DFT results

formula	space group	case	theory	volume [Å³/atom]	experiment
NiMn	R-3m	-	DFT-LDA	10.0	NiMn (P4/mmm): volume 11.89 Å³/atom (diffraction)
Be4SeTe3	P-4m2	pressurized to 6 GPa	DFT (r2SCAN)	19.6	-
MgHg2SSe2	Immm	-	hybrid DFT (HSE06)	21.9	-
A15 Nb3Sn	-	-	DFT (r2SCAN)	18.7	volume 18.49 Å³/atom (diffraction)